compound & symmetry & system & theory & V/N [Å^3/atom] & experiment \\
\hline
Cu₂RhAl₃ & Cmmm & - & HSE06 & 13 & - \\
MnRe₃Ga₄Si₄ & I4mm & uniaxial [110] strain of +3% & r2SCAN & 14 & - \\
K3NbS4 & I-43m & - & PBEsol & 28 & - \\
Al3InSe4 & Pm-3m & +1.6% uniaxial strain along [110] & PET-MAD-S 1.6 (machine-learned potential) & 21 & - \\
Y₃Si₂ & P4/mbm & - & PET-OMat-S (machine-learned potential) & 24 & - \\
LiNbCoAl & F4̄3m & - & LDA & 12 & - \\
Mg₆Ga₂N & Fm3̄m & - & r2SCAN & 17 & - \\
MgLaPt₂Al₂ & P3̄m1 & - & PBEsol & 19 & - \\
ordered Cd₀.₂Zn₀.₈O & R3m & (0001) plane strained biaxially by +3% & r2SCAN+rVV10 & 13 & - \\
BaIrCoB2 & I-4m2 & - & MACE-MPA-0 (machine-learned potential) & 17 & - \\
NaCaCdBi & F4̄3m & - & PBEsol+D3(BJ) & 26 & - \\
Y3S2 & R-3m & - & PBEsol & 23 & - \\
zirconium monosilicide & P2₁/m & - & LDA & 17 & ZrSi (Cmcm): volume 17.49 Å³/atom (diffraction) \\
Br2ICl & C2/m & -3% biaxial strain in the (001) plane & HSE06+D3 & 36 & - \\
Hg3Al3S3I2Br & P31m & - & PET-OMat-S+D3(BJ) (machine-learned potential) & 29 & - \\
CdHgZn2O4 & R3m & - & r2SCAN+D3(BJ)-ATM & 14 & - \\
Ca₄MgTe₅ & R3̄m & - & PBEsol & 30 & - \\
FrBe₂BO₃F₂ & R32 & - & PET-MAD-S 1.6+D3(BJ) (machine-learned potential) & 14 & - \\
Sc4Ru3In & P4/mmm & - & PBEsol & 17 & - \\
PtCu₅ & P2/m & - & r2SCAN & 12 & - \\
SnCuGe & F4̄3m & - & SOGGA & 19 & - \\
BaAu2O4 & I41/a & - & HISS+SOC & 15 & volume 15.14 Å³/atom (diffraction) \\
Hf₂AlSiGe & Imm2 & - & HSE06 & 17 & - \\
Al₄PAs₂Sb & P4̄m2 & - & GFN1-xTB (tight binding) & 22 & - \\
MgCu2SiS2Te2 & C2 & - & r2SCAN & 23 & - \\
PtAu₃ & P4/mmm & - & PBEsol & 16 & - \\
InAl₃N₂P₂ & P3m1 & - & AM05 & 16 & - \\
InAl₄PSb₄ & R3m & - & HSE06 & 29 & - \\
BaSbBiO₆ & P312 & - & r2SCAN+D3(BJ)-ATM & 17 & - \\
Cs4SnPb3Sb4 & P3m1 & - & HSE06 & 43 & - \\
NbRu₂Fe & I4/mmm & - & HSE06 & 14 & - \\
Sc₂SbSe & R3m & - & r2SCAN & 23 & - \\